DFT results

| Crystal | Space group | Case | Theory | Remark | Result | measured |
|---|---|---|---|---|---|---|
| sapphire (Al2O3) | - | substitutional Hf impurity at the Al site paired with a substitutional C impurity at the Al site (HfAl–CAl) | HSE | C_Al–Hf_Al(0) has rearranged away from the named sites | metastable (+1/0) level relative to the valence band maximum 4.16 eV; metastable donor ionization energy (+1/0) 3.95 eV; metastable acceptor ionization energy (0/-1) 5.90 eV; metastable (0/-1) level's depth below the conduction band minimum 2.20 eV | - |
| AlVO4 | P-1 | - | r²SCAN | - | nearest-neighbour bond length d(V–O) 1.64 angstrom; nearest-neighbour bond length d(Al–O) 1.78 angstrom | - |
| K2SrP4O12 | I-4 | (100) surface, terminated by O over half a layer of O, P, 3 O, P and O | r²SCAN | - | Δz of surface O (positive away from the slab center) -0.07 angstrom | - |
| MgAl2O4 spinel | - | substitutional Be impurity at the Al site (BeAl) | HSE | - | (+3/+2) level relative to the valence band maximum 0.40 eV; (+3/+2) level's depth below the conduction band minimum 6.77 eV; acceptor ionization energy (0/-1) 1.43 eV; (0/-1) level's depth below the conduction band minimum 5.75 eV | - |
| MnSb2Te4 | C2/m | (001) surface, ending in Te over Sb, Te and Mn, from the bulk band edges | r2SCAN+rVV10 | - | CBM depth below vacuum 4.06 eV | - |
| chalcopyrite AgInTe2 | - | substitutional N impurity at the Te site (NTe) | r2SCAN+rVV10 with HSE06 band edges | - | acceptor ionization energy (0/-1) 0.03 eV; (0/-1) level's depth below the conduction band minimum 0.96 eV | - |
| Bi2O2(TeO3) | Aem2 | - | r2SCAN+rVV10 with HSE06 band edges | - | Fermi-level limit for hole doping measured upward from the top of the valence band 1.46 eV; n-type pinning energy below the conduction band minimum 0.46 eV | - |
| ZrCuSiAs | P4/nmm | dilute Nb solute | r²SCAN | it replaces Zr | enthalpy of solution at saturation 0.64 eV; volume change of the host lattice -4.7 Å³ per solute atom | - |
| alpha-ZrI2 | - | substitutional Br impurity at the I site (BrI), Wyck. 2e, frac. coords 0.39 0.25 0.85, defect's lowest-energy growth limit | r2SCAN+rVV10 with HSE06 band edges | - | defect formation energy at the valence band maximum (q = 0) 0.09 eV | - |
| Ba3SrSb2O9 | P-1 | substitutional La impurity at the Sr site (LaSr), 1b position, fractional coordinates 0, 0, 0.5, optimal growth conditions for forming the defect | r2SCAN with HSE06 band edges | further charges may be stable | defect formation energy E^f for a mid-gap Fermi level -0.47 eV | - |
| Mg2Ti3O8 | P63mc | interstitial H (H_i) | r2SCAN with HSE06 band edges | further charges may be stable | zero-phonon line (ZPL) for hole capture at q = 0 3.71 eV; relaxation energy for hole capture in charge state 0 0.76 eV; ⟨ħω⟩ (h⁺ capture, initial q = 0) 77 meV; Huang–Rhys factor (lower bound) for hole capture in the 0 charge state 9.9; classical hole capture barrier from the configuration coordinate diagram (initial charge 0) 2.89 eV; PL peak position for radiative hole capture by the 0 charge state 2.96 eV | - |
| BaGa2Se4 | Cccm | Se vacancy, site 8l at 0.24 0.91 0 | r2SCAN+rVV10 with HSE06 band edges | - | (+2/+1) level relative to the valence band maximum 0.89 eV; (+2/+1) level's depth below the conduction band minimum 1.92 eV; (+1/0) level relative to the valence band maximum 1.10 eV; donor ionization energy (+1/0) 1.71 eV; acceptor ionization energy (0/-1) 2.62 eV; (0/-1) level's depth below the conduction band minimum 0.19 eV | - |
| BaTb2S4 | Pnma | S vacancy, site 4c at 0.48 0.25 0.28, in the growth that favours it most | r2SCAN+rVV10 with HSE06 band edges | further charges may be stable | defect formation energy E^f for a mid-gap Fermi level -0.18 eV | - |
| Te0.75Se0.25O3 | R-3c | substitutionally disordered alloy | HSE | - | calculated band-gap energy 2.54 eV | - |
| Cu1.5In0.5O | Pn-3m | random alloy | r²SCAN | The cell didn't keep the structure that is given, since its atoms moved up to 1.4 Å from their sites, so its values are those of a distorted form | V/N 14.6 A^3/atom | - |
| SmH2 | Fm-3m | - | r²SCAN | - | V/N 12.9 A^3/atom | volume = 12.95 Å³/atom (diffraction) |